Calculated properties

Pd2In3 [P-3m1], Ni dopant on an In site (NiIn) (6-fold site), 1 in 18 | DFT-HSE06 (remark: doubtful) | substitution energy 1.80 eV
CdZn3S3Se [P3m1], neutral Zn-on-Cd antisite (next to 4 S), 48-atom cell | r2SCAN+D3(BJ) | theoretical maximum bandgap in the neighbourhood of the Fermi energy 1.259 eV | theoretical HOMO-LUMO energy gap ΔEHL 1.259 eV
SrMgBiI [R-3m] | HSE06+D3 | theoretical direct gap Eg,dir 1.977 eV
ε-molybdenum(VI) oxide, Lu dopant on a Mo site (LuMo), 1 in 8 | r2SCANh | theoretical maximum bandgap in the neighbourhood of the Fermi energy 2.080 eV | theoretical HOMO-LUMO energy gap ΔEHL 2.080 eV | cell spin magnetic moment 3 μB | largest on-site spin moment 1.345 μB [expt.: undoped MoO3 (orthorhombic alpha-MoO3, Pnma): band gap 3.2 eV]
Sr2Y2Cu2SeSTe4 [Amm2] | rSCAN (remark: doubtful: it includes the strain energy of another functional's geometry) | formation enthalpy -1.55 eV per atom
AuNiBi [F-43m], neutral Bi-site vacancy (VBi), 24-atom cell, from the pure elements | DFT-r2SCAN | formation energy 2.42 eV
Zr3Co2PtAl3 [P-62m], Rh dopant on a Co site (RhCo), 1 in 6 | DFT-PBEsol | DOS within ~0.4 eV of EF 0.590 states/eV per atom
Nb5Mo4 [I4/mmm], (110) surface, 6.8 Å film | DFT-HSE06 (remark: doubtful) | DOS within ~0.2 eV of EF 0.838 states/eV per atom
BaMg2Si2(1 0 0) surface [I4/mmm], 9.2 Å film | HSEsol | theoretical energy band gap 0.00 eV
CuGe4 [P3121] | DFT-r2SCAN | formation enthalpy 0.32 eV per atom
CaRh6As4 [P-6m2], Bi dopant on an As site (BiAs) (9-fold site), 1 in 12 | HSE03 | DOS within ~0.4 eV of EF 0.382 states/eV per atom
TaRh4Al5 [P4/mmm], (110) surface, 8.3 Å film | DFT-PBEsol | γ_surf 2.13 J/m²
Cs2ZnSnSe4 [I-42m] | PET-OMat-S (machine-learned potential) | bulk modulus 17 GPa
Ba6Ni5O15 [R32] | DFT-PBEsol | largest on-site spin moment 1.482 μB
MgSe2 [Pnnm], neutral Se-on-Mg antisite defect (SeMg), 24-atom cell, Se-rich | DFT-HSE06 (remark: doubtful: it includes the strain energy of another functional's geometry) | formation energy 1.98 eV
Ti4Rh3 [R-3], neutral C at an interstitial site (C_i), 28-atom cell, Rh-rich | optB86b-vdW (remark: doubtful: it includes the strain energy of another functional's geometry) | formation energy -0.20 eV